formula, symmetry, system, functional, remark, result, experiment
HgCd2MgSe4, I-42m, "Zn dopant on a Hg site, substitution level 1/5", r²SCAN, -, lattice parameter a 6.062 Å; c-axis lattice parameter 12.18 Å; average bond length at the dopant site (4 nearest neighbors) 2.482 Å; volume change per atom -1.282 %, -
Co5Fe3, P4mm, "Cr dopant on a Fe site (site 1 of 3), substitution level 1/12", r²SCAN, -, lattice parameter a 2.818 Å; c-axis lattice parameter 11.41 Å; average bond length at the dopant site (8 nearest neighbors) 2.477 Å; volume change per atom 0.386 %, -
TiNbGe, P4/nmm, "Sc substituting for Ti, 1 in 8", r²SCAN, -, lattice parameter a 3.663 Å; c-axis lattice parameter 7.392 Å; average bond length at the dopant site (8 nearest neighbors) 2.672 Å; volume change per atom 1.129 %, -
BiIn3Te6, -, sheet, r²SCAN, -, lattice parameter a 4.261 Å; b lattice parameter 12.77 Å; out-of-plane distance between the outermost atoms 10.89 Å, -
PdYb, Pm-3m, -, r²SCAN, -, lattice parameter a 3.464 Å, a = 3.447 Å (diffraction)
Ru3Ti2Sb2, R3m, "As dopant on a Sb site (11-fold site), substitution level 1/14", r²SCAN, -, lattice parameter a 4.367 Å; c-axis lattice parameter 21.20 Å; average bond length at the dopant site (11 nearest neighbors) 2.834 Å; volume change per atom -0.693 %, -
Tl3Cu3Ta2S8, P1, "As substituting for S (site 1 of 4), 1 in 16", HSE, -, lattice parameter a 5.609 Å; b lattice parameter 7.601 Å; c-axis lattice parameter 10.58 Å; average bond length at the dopant site (3 nearest neighbors) 2.455 Å; volume change per atom -0.259 %, -
Ga6Ir4Y, -, "(001) surface slab, around 9 Å in thickness, indices relative to the ordered structure's axes", GGA-PBEsol, -, lattice parameter a 6.495 Å; mean NN distance 2.498 Å; out-of-plane distance between the outermost atoms 8.159 Å, -
PNO, Cc, -, r²SCAN, -, lattice parameter a 6.555 Å; b lattice parameter 6.572 Å; c-axis lattice parameter 4.618 Å, -
W2Nb2S5Se3, Pm, -, r2SCAN+D3(BJ), -, lattice parameter a 5.727 Å; b lattice parameter 3.301 Å; c-axis lattice parameter 12.48 Å, -
Zn3Sr, C2/m, -, r²SCAN, -, lattice parameter a 9.805 Å; b lattice parameter 5.652 Å; c-axis lattice parameter 9.350 Å; crystallographic density D_x 5.825 g/cc; mean NN distance 2.810 Å; conventional unit cell angle β 110.5 degrees, -
Al2InSc3N6, Pmmm, "Ge dopant on an Al site, substitution level 1/8", r²SCAN, -, lattice parameter a 3.098 Å; b lattice parameter 4.441 Å; c-axis lattice parameter 9.377 Å; average bond length at the dopant site (6 nearest neighbors) 2.217 Å; volume change per atom 0.957 %, -
GeS2, P42/nmc, "Ta substituting for Ge, 1 in 8", r2SCAN+D3(BJ), -, lattice parameter a 3.515 Å; c-axis lattice parameter 11.00 Å; average bond length at the dopant site (4 nearest neighbors) 2.280 Å; volume change per atom 2.147 %, -
ThCo2P2, P4/nmm, -, r²SCAN, -, lattice parameter a 4.029 Å; c-axis lattice parameter 9.040 Å, -
Pt2MoW, P4/mmm, -, r²SCAN, -, lattice parameter a 3.837 Å; c-axis lattice parameter 4.134 Å, -
IrGe, Pnma, -, GGA-PBEsol, -, lattice parameter a 5.550 Å; b lattice parameter 3.559 Å; c-axis lattice parameter 6.247 Å; crystallographic density D_x 14.26 g/cc; mean NN distance 2.481 Å; minimum interatomic distance 2.481 Å, "a = 5.605, b = 3.484, c = 6.296 Å (orthorhombic MnP-type, Pnma setting, single crystal X-ray diffraction, on the paper's own axes)"
Y2AgSn, P4/mmm, "Pt substituting for Ag, 25% Pt", r²SCAN, -, lattice parameter a 5.048 Å; c-axis lattice parameter 3.956 Å; average bond length at the dopant site (14 nearest neighbors) 3.441 Å; volume change per atom -0.521 %, -
Ga2MgGeN4, Pmm2, -, HSE, -, lattice parameter a 3.178 Å; b lattice parameter 6.479 Å; c-axis lattice parameter 4.501 Å; crystallographic density D_x 5.238 g/cc; mean NN distance 1.880 Å; average distance from Ge to its 4 nearest neighbors 1.881 Å, -
Ni3Ta2, P4/nmm, -, r²SCAN, -, lattice parameter a 3.143 Å; c-axis lattice parameter 13.61 Å, -
Al3Co6NbTi2, Pmm2, -, r²SCAN, -, lattice parameter a 3.764 Å; b lattice parameter 3.908 Å; c-axis lattice parameter 10.18 Å, -
BiPtCa4O, I4mm, "Cl dopant on an O site, substitution level 1/5", r²SCAN, -, lattice parameter a 4.712 Å; c-axis lattice parameter 16.08 Å; average bond length at the dopant site (5 nearest neighbors) 2.669 Å; volume change per atom 3.846 %, -
L12 Pt3Fe, -, "Ge dopant on a Pt site, substitution level 1/24", GGA-PBEsol, not the ground state, lattice parameter a 3.857 Å; average bond length at the dopant site (12 nearest neighbors) 2.720 Å; volume change per atom -0.079 %, -
InTi3O, Cmcm, -, r²SCAN, -, lattice parameter a 3.061 Å; b lattice parameter 11.08 Å; c-axis lattice parameter 8.772 Å, -
MgZn3S3Te, Pm, "Li substituting for Zn (site 3 of 3), 4.17% Li", r²SCAN, -, lattice parameter a 6.574 Å; b lattice parameter 3.932 Å; c-axis lattice parameter 6.943 Å; average bond length at the dopant site (4 nearest neighbors) 2.490 Å; volume change per atom -0.305 %, -
CoPdO2 delafossite, -, "Te dopant on a Co site, substitution level 1/7", r²SCAN, -, lattice parameter a 2.890 Å; c-axis lattice parameter 18.07 Å; average bond length at the dopant site (6 nearest neighbors) 2.096 Å; volume change per atom 6.475 %, -
CaSrBa2, P4mm, -, r²SCAN, -, lattice parameter a 4.977 Å; c-axis lattice parameter 9.240 Å, -
Al6Fe5, C2/m, "Ni dopant on a Fe site (8-fold site), substitution level 1/15", GGA-PBEsol, -, lattice parameter a 7.008 Å; b lattice parameter 11.94 Å; c-axis lattice parameter 3.989 Å; average bond length at the dopant site (8 nearest neighbors) 2.454 Å; volume change per atom -0.429 %, -
Ni3Pd2Pt2Fe3, P4mm, "Ag dopant on a Pt site (next to 8 Ni and 4 Pt), 25% Ag-doped", GGA-PBEsol, -, lattice parameter a 2.654 Å; c-axis lattice parameter 17.99 Å; average bond length at the dopant site (12 nearest neighbors) 2.649 Å; volume change per atom 0.492 %, -
BiSb3Te6, P21/m, -, GGA-PBEsol, -, lattice parameter a 12.57 Å; b lattice parameter 4.261 Å; c-axis lattice parameter 13.06 Å; crystallographic density D_x 6.699 g/cc; mean NN distance 2.944 Å; conventional unit cell angle β 108.2 degrees, -
Cd3MgS2Se2, Fmm2, -, r²SCAN, -, lattice parameter a 8.412 Å; b lattice parameter 8.433 Å; c-axis lattice parameter 11.89 Å, -
Sn2Pd3Sc2, R3m, -, r²SCAN, -, lattice parameter a 4.567 Å; c-axis lattice parameter 22.30 Å; crystallographic density D_x 7.996 g/cc; mean NN distance 2.755 Å; minimum interatomic distance 2.712 Å, -
ScAlNa2Te4, P2/m, -, HSE, -, lattice parameter a 7.261 Å; b lattice parameter 4.127 Å; c-axis lattice parameter 7.878 Å; crystallographic density D_x 4.640 g/cc; mean NN distance 2.942 Å; average distance from Te to its 6 nearest neighbors 3.057 Å, -